Computed values

Crystal & Space group & Case & Theory & Remark & Calculated energy band gap [eV] & lab value \\
\hline
InAlP2 & P-4m2 & +1.5% (110) biaxial strain & BEEF-vdW & - & 1.46 & Al0.5In0.5P (alloy, F-43m): smallest direct gap 2.61 eV (film, 6e+17 carriers per cm³, p-type cladding layer in laser structure, photoreflectance) \\
chalcopyrite CuBSe2 & I-42d & -4.5% strain along the [001] axis, no transverse cell relaxation & HSE06 hybrid DFT & - & 2.07 & - \\
Ba2HfS4 & I4/mmm & -2.25% equibiaxial strain in (001), other strain components zero & DFT-LDA & - & 0.53 & - \\
V6PtAl & Pm-3 & - & HSE06 hybrid DFT & - & 0.00 & - \\
SrPtAs & P63/mmc & - & GAM & - & 0.00 & band gap 0 eV (a metal, no gap) \\
Ag3TaSSe3 & R3m & - & DD-r2SCANH & - & 3.14 & - \\
GaAlN2 & R-3m & - & r2SCAN meta-GGA & - & 3.03 & - \\
CuGa3Sb2Se2 & P-4m2 & - & HSE06 hybrid DFT & - & 0.34 & - \\
MgZnTe2 & P-4m2 & +1.5% (100) biaxial strain & DD-RSH-CAM & - & 2.59 & - \\
TaNb3CN3 & P4mm & - & DFT (PBEsol) & - & 0.00 & - \\
Mg2Pb2SnS5 & R3m & - & HSE06 hybrid DFT & - & 0.70 & - \\
Sc2SnSiO7 & Cm & - & HSE06 hybrid DFT & - & 5.85 & - \\
In3AlN3As & Cm & on the lattice of In3AlN3P & HSE06 hybrid DFT & - & 0.67 & - \\
BeCdHgSe3 & P3m1 & lattice parameters set to BeCdHgS3 values & HSE03 & - & 1.34 & - \\
WO3 & P4/nmm & +4.5% shear strain between [001] and [110] & GW (G0W0@PBE) & - & 1.57 & unstrained WO3 (monoclinic I (γ-WO3), P21/c): band gap 2.79 eV (powder, sheet-like crystals, mainly {002} facets) \\
indium orthovanadate & Cmcm & +2.25% shear, axes [010] and [001] & DFT (PBEsol) & - & 3.13 & - \\
CaRuN & P42/mmc & - & r2SCAN meta-GGA & - & 0.00 & - \\
mercury oxide & I4/m & - & HISS & - & 2.57 & HgO (Pnma): band gap 1.9 eV (powder) \\
Heusler TiFe2Sn & Fm-3m & - & r2SCAN+SOC & doubtful: the run may have ended in a false, metastable or unconverged electronic or spin state & 0.32 & - \\
HfTi5C3 & P31m & - & SG4 & - & 0.00 & - \\
TiPtS2Se2 & P3m1 & -3% uniaxial deformation along [1-100] & HSE06+D3(BJ) & doubtful & 0.21 & - \\
Cd3Sn2SeTe4 & I4mm & lattice parameters set to Pb3Sn2SeTe4 values & HSE06 hybrid DFT & - & 0.00 & - \\
Hf3SiO8 & I-42m & - & HSE06 hybrid DFT & - & 6.30 & - \\
MgZr3Pt2AgAl2 & Amm2 & - & HSEsol & - & 0.00 & - \\
Ba2LuAsO6 & Fm-3m & - & WC & - & 3.08 & - \\
ScAlSi & I41md & - & HSE06 hybrid DFT & - & 0.00 & - \\
CdZnSeTe & Pmm2 & +1% (001) biaxial strain & HSE06 hybrid DFT & - & 1.47 & - \\
stannite-type copper zinc tin sulfide & - & +1.5% uniaxial deformation along [100] & r2SCAN meta-GGA & - & 0.30 & - \\
Ti4GaGe & P-6m2 & - & HSE06 hybrid DFT & - & 0.00 & - \\
TiCrMo & Imma & - & DFT (PBEsol) & - & 0.00 & - \\
alpha-germanium monotelluride & - & +0.5% uniaxial deformation along [1-100] & MN12-SX & - & 1.34 & unstrained GeTe (R3m): optical gap 0.5 eV \\
PbMg4SeTe4 & I4/mmm & pressurized to 6 GPa & HISS+SOC & - & 0.93 & - \\